DFT results

RPBE predicts that the (130) surface of Tb4HgS2 in Cmcm has an adsorption energy of N by RPBE of -2.32 eV.

r2SCAN gives a dilute H solute in HfNb3C4 in Pm-3m a heat of solution of H on C's site of -0.17 eV, a heat of solution of H on C's site at saturation of 0.16 eV and a change of volume by one atom of H on C's site of 0.2 Å³.

r2SCAN+U, scaled to measurement predicts that ZnGa2S4 in P-42m has an energy of Mn²⁺'s emission from r2SCAN+U of 2.03 eV.

r2SCAN+U predicts that BaCuO2(O2) in No. 2 has a density of 4.89 g/cm³ and an energy above competing phases of 54 meV/atom.

r2SCAN gives LaNiSb (10-12) in No. 194 (non-spin-polarized) a work function of 3.1 eV.

HISS gives wurtsalt ZnZrN2 in No. 156 a computed band gap by HISS of 3.77 eV and a computed excess of the least direct gap over the band gap by HISS of 0.80 eV.

RPBE gives HfMoSi (101) in No. 62 an adsorption energy of whole N2 in RPBE of -1.51 eV.

r2SCAN gives the (100) surface of NiSnP in P21/c an adsorption energy of O by r2SCAN of 0.34 eV, an adsorption energy of C by r2SCAN of 3.60 eV and an adsorption energy of C less that of O by r2SCAN of 3.261 eV.

r2SCAN+rVV10 predicts that LaCu2Sb2 in No. 63 has a density of 7.66 g/cm³, an energy above competing phases of 54 meV/atom, a cohesive energy of 4.24 eV/atom and a states at Fermi level of 0.25 per eV per atom.

DD-r2SCANH with spin-orbit coupling predicts that Zn2SnS4 in I-4 has a computed band gap of 3.0 eV.

r2SCAN+rVV10 gives Ta2Ni3Se8 in No. 55 a bulk modulus of 37 GPa.

r2SCAN gives Zr2CAs in No. 194 a net magnetic moment of 0.0 μB/atom.

r2SCAN gives Li10Zn4O9 in P42/nmc a density of 3.65 g/cm³, an energy above competing phases of -5 meV/atom and a cohesive energy of 3.94 eV/atom.

As measured, TiO2 (I41/amd) has a band gap of 3.2 eV (anatase, bulk). r2SCAN+rVV10 predicts that anatase TiO2 has a computed band gap of 2.5 eV.

r2SCAN gives Sc2TiRh5B2 in No. 127 a bulk modulus of 214 GPa.

r2SCAN predicts that ordered Ge0.4375Si0.5625 in No. 1 has a volume of 21 Å³/atom.

r2SCAN gives Ce2O2Te (102) in No. 139 a surface energy of 0.7 J/m2.

r2SCAN gives NdFe2Si2 in I4/mmm a shear modulus of 70 GPa and a Young's modulus of 177 GPa.

HSE06 gives HgCdTe2 in P-4m2 a computed least direct gap of 0.72 eV and a computed band gap with spin-orbit coupling of 0.42 eV.

HSE06 gives BaSn3O4 in No. 190 a computed least direct gap of 2.58 eV, a computed band gap with spin-orbit coupling of 2.57 eV, a density of 5.92 g/cm³ and an energy above competing phases of 34 meV/atom.

r2SCAN, of the electrons alone, at long wavelengths gives BaHfN2 in No. 129 a refractive index of 2.547 and a birefringence of 0.026.

r2SCAN predicts that ScSn2 (116) in No. 141 has a work function of 4.1 eV.

r2SCAN+rVV10 predicts that La4IrGa3 in No. 25 has a formation energy of -0.7 eV/atom.

r2SCAN+rVV10 gives Y2IrGa3 in Pmc21 a formation energy of -0.8 eV/atom.

In experiments on BeGeN2 (Pmc21), the band gap is 4.9 eV (powder, diffuse reflectance). an optimally tuned hybrid with spin-orbit coupling gives BeGeN2 in No. 122 a computed band gap of 5.0 eV.

r2SCAN predicts that GdTa3O9 in No. 62 has a shear modulus of 109 GPa and a Young's modulus of 272 GPa.

r2SCAN gives W2B (103) in No. 140 a surface energy of 3.5 J/m2.

r2SCAN gives SrAl4 (112) in No. 139 a surface energy of 0.8 J/m2.

r2SCAN gives V6CoGe in Pm-3 a bulk modulus of 197 GPa.

r2SCAN predicts that Sc7W12TcO48 in No. 1 has a formation energy of -2.7 eV/atom.

Experimentally, ZrW2O8 (P213) has an optical gap of 4.0 eV (at an unstated temperature). G0W0@r2SCAN predicts that ZrW2O8 in No. 198 (start: r²SCAN) has a least direct gap by G0W0 from r2SCAN of 6.17 eV and an excess of the least direct gap over the band gap by G0W0 from r2SCAN of 0.08 eV.

r2SCAN+rVV10 gives AgIn3As2Te2 in No. 5 a density of 5.78 g/cm³, an energy above competing phases of 39 meV/atom and a cohesive energy of 3.08 eV/atom.